First-principles data

Calculations on Ge2Sb2S5 (Cm) (+1.6% uniaxial strain parallel to [001]) with mBJ (remark: doubtful: the cells may differ in a second way, such as a distortion that only some of them made, so their differences needn't come from the stated change) yield a calculated bandgap of 0.57 eV.
With HSE06@PBE, we obtain for M'-type LuTaO4 (under 5 GPa) a calculated bandgap of 6.03 eV.
Calculations on Ge3BrI5 (P3m1) with optB88-vdW yield a calculated bandgap of 1.59 eV.
As measured, InBr (Cmcm) has a band gap of 2.13 eV (an indirect exciton gap, at 2 K, by wavelength-modulated absorption, on a single crystal). With TASK, we obtain for InBr (Cmcm) (under 1.5 GPa) a calculated bandgap of 1.63 eV.
With DFT-PBEsol, we obtain for InNbCS (R3m) a calculated bandgap of 0.45 eV.
With GW (G0W0 from LDA), we obtain for ScGaAlN3 (P3m1) a calculated bandgap of 3.71 eV.
When unstrained NaBr (Fm-3m) is measured, the band gap is 7.1 eV. Calculations on rock-salt NaBr (Fm-3m) (+3% uniaxial strain along [001]) with PBEsol+D3(BJ) yield a calculated bandgap of 4.15 eV.
With DFT-PBEsol, we obtain for Ag2W3O9 (P-3m1) a calculated bandgap of 0.00 eV.
With r2SCAN+rVV10, we obtain for InGaSe2 (P3m1) (+3% uniaxial strain along [11-20], other dimensions held) a calculated bandgap of 0.49 eV.
In the lab, In0.5Al0.5N (alloy, wurtzite, P63mc) shows an optical gap of 2.56 eV (film, sputtered on sapphire, degenerate n-type 10^20-10^21 cm-3, Burstein-Moss shifted). Calculations on ordered In0.5Al0.5N (P3m1) with GW (G0W0 from PBE) yield a calculated bandgap of 1.79 eV.
Calculations on InI (Cmcm) (+1.6% uniaxial strain along [010]) with r2SCAN+D3(BJ) yield a calculated bandgap of 1.57 eV.
With DFT-PBE, we obtain for ordered Hg0.5Zn0.5S (R3m) a calculated bandgap of 0.31 eV.
Calculations on ordered Sc0.5Al0.5N (R-3m) with HSEsol yield a calculated bandgap of 1.83 eV.
With B3LYP, we obtain for RbKNb2O6 (P4/mmm) (+1.6% uniaxial strain parallel to [001]) a calculated bandgap of 3.10 eV.
Calculations on CaSrSn2O6 (Amm2) with RPBE yield a calculated bandgap of 1.51 eV.
Calculations on W3MoS6Se2 (Imm2) with B3LYP yield a calculated bandgap of 1.74 eV.